At the PET-OMAD-S (machine-learned potential) level, Ta2NbSbO10 in Pm shows a lowest optical phonon at the zone centre (negative if imaginary) of -36.33 cm⁻¹.

According to DFT-PBE, Cu3Au-type PtCu3 (remark: doubtful) has a mean Fermi velocity of 5.194 10⁵ m/s.

According to optB88-vdW, WZrN2 in Pmma, no. 51 has a calculated band gap of 0.0 eV.

According to DFT (LDA), a 2D slab of GeSSe (isotropic in-plane strain of +1.5%) (remark: without LO-TO splitting) has a highest zone-center phonon frequency of 369 cm⁻¹.

At the DFT-PBE level, V3Co2NiSi3 in P3m1, no. 156 (-0.8% axial strain in the [1-100] direction) shows a calculated band gap of 0.0 eV.

At the PET-MAD-S 1.6 (machine-learned potential) level, Cd3Pb3Se2Te4 in P3m1, no. 156 shows a lowest optical phonon at the zone centre (negative if imaginary) of -28.05 cm⁻¹.

According to WC, In3NP2 in P3m1, no. 156 (remark: doubtful: it includes the strain energy of another functional's geometry) has a formation energy of 0.0 eV per atom.

According to SevenNet-l3i5 (machine-learned potential), a 2D slab of ZrS2 (isotropic in-plane strain of +1.5%) has a lowest optical phonon at the zone centre (negative if imaginary) of 142.1 cm⁻¹.

At the HSE06@PBE level, HfSn3O8 in C2/m, no. 12 ((001)-plane biaxial strain: +1.6%) shows a calculated band gap of 3.6 eV.

At the HSEsol level, Sc2AlN3 in I4/mmm, no. 139 shows a calculated smallest direct gap of 1.422 eV.

At the DFT-PBEsol level, In3P2As in P3m1, no. 156 shows an elastic constant C44 of 26.49 GPa.

At the PBE+D3(BJ) level, ordered SnSe1.25S0.75 in Cm, no. 8 shows a lattice constant a of 13.07 Å, a lattice constant b of 7.553 Å, a lattice constant c of 5.950 Å, a density of 5.462 g/cm³, a mean distance to the nearest neighbour of 2.652 Å and a β of the conventional cell of 90.31 °.

According to DFT-PBE, a 2D slab of VWS2Se2 (remark: doubtful: this method may have relaxed the cell to another structure than the given one) has a work function of 5.3 eV.

According to DFT (r2SCAN), Fe2CO in R-3m, no. 166 (remark: doubtful: it includes the strain energy of another functional's geometry) has a formation energy of -0.2 eV per atom.

At the DFT-PBE level, Na2O in P6_3/mmc, no. 194 shows a volume of 14 Å³ per atom. In experiments on Na2O (Fm-3m), the volume is 14.25 Å³/atom (diffraction).

At the DFT-PBEsol level, VMoSe2 in P-3m1, no. 164 (remark: doubtful) shows a density of states within about 0.2 eV of the Fermi level of 0.932 states/eV per atom and a mean Fermi velocity of 3.693 10⁵ m/s.

According to rev-vdW-DF2, InPbTe in R-3m, no. 166 (under 6 GPa pressure) has a lattice constant a of 4.162 Å, a lattice constant c of 38.56 Å, a density of 7.746 g/cm³, a mean distance to the nearest neighbour of 2.818 Å, a shortest distance from Te to its first shell of neighbours of 2.813 Å and a longest distance from Te to its first shell of neighbours of 2.813 Å.

At the LAK level, CGe2Si7 in R3m, no. 160 (remark: doubtful) shows a density of states within about 0.2 eV of the Fermi level of 0.032 states/eV per atom.

According to r²SCAN+rVV10, a sheet of TiSe2 has a density of states within about 0.2 eV of the Fermi level of 0.254 states/eV per atom.

At the DFT-PBE level, CsCdClI2 in Pmmm, no. 47 ((010)-plane biaxial strain: +0.5%) shows an energy relative to the unstrained cell of 0.114 meV/atom and a mean in-plane stress, positive in tension of 0.157 GPa.

At the DFT-PBE level, SrPbZr2O6 in Pmm2, no. 25 (under 7.5 GPa pressure) shows a longest distance from Sr to its first shell of neighbours of 2.801 Å and a change in volume of -5.174 %.

According to DFT (r2SCAN), NbSi3C4 in P3m1, no. 156 (remark: without LO-TO splitting) has a highest zone-center phonon frequency of 854 cm⁻¹.

At the DFT-PBEsol level, 3R-CuRhO2 (-1.6% axial strain in the [1-100] direction) shows a calculated smallest direct gap of 0.903 eV.

According to DFT (LDA), Si2CGe in P3m1, no. 156 has a density of states within about 0.2 eV of the Fermi level of 0.255 states/eV per atom.